Simulation summary

CeGeO4 in #88
functional: HSE03
calculated band gap: 3.07 eV

GeSb2Se4, ultrathin sheet
functional: DFT (r2SCAN)
remark: doubtful
EA: 4.67 eV

purple gold (AuAl2)
functional: PET-OMat-S (machine-learned potential)
remark: without LO-TO splitting
highest-frequency Γ mode without LO–TO splitting: 232 cm⁻¹

BaAu2Se2 in #139
functional: DFT (PBEsol)
Hill-averaged shear modulus G_H: 16.39 GPa
VRH Young's modulus: 45.50 GPa
stiffness matrix element C11: 97.01 GPa
stiffness matrix element C12: 50.79 GPa
stiffness matrix element C13: 55.96 GPa
stiffness matrix element C33: 89.14 GPa

MgZnSn2O6 in #146
functional: DFT (PBEsol)
mass density: 6.172 g/cc
average nearest-neighbor distance: 2.035 Å
a-axis length: 5.290 Å
cell length c: 14.09 Å
mean bond length between the Sn site and its 6 nearest neighbours: 2.086 Å

RbPb2PBr2 in #187
functional: DFT (PBEsol)
Hill-averaged shear modulus G_H: 14.33 GPa
VRH Young's modulus: 37.40 GPa
stiffness matrix element C11: 42.47 GPa
stiffness matrix element C12: 24.38 GPa
stiffness matrix element C13: 23.32 GPa

WMoRuB2 in #65
functional: DFT (PBEsol)
density of electronic states g(E) within roughly 0.2 eV on either side of the Fermi level: 0.731 states/eV per atom

Ga4Te2SeS in #156
functional: GW (G0W0@PBE)
calculated band gap: 0.50 eV

CdZnTe2 in #166
functional: PET-OMat-S (machine-learned potential)
average volume per atom: 26.5 Å^3/atom

Zn7S4Se3 in #160, R3m order with 14% unlike pairs
functional: Stillinger-Weber (force field)
average volume per atom: 21.1 Å^3/atom

BC2N in #17
functional: PET-MAD-S 1.6 (machine-learned potential)
average volume per atom: 5.9 Å^3/atom

L10 FePd
functional: DFT (PBEsol)
magnetic moment: 1.62 Bohr magnetons per atom
experiment: Fe0.5Pd0.5 (alloy, Fm-3m): saturation moment per atom 1.604 μB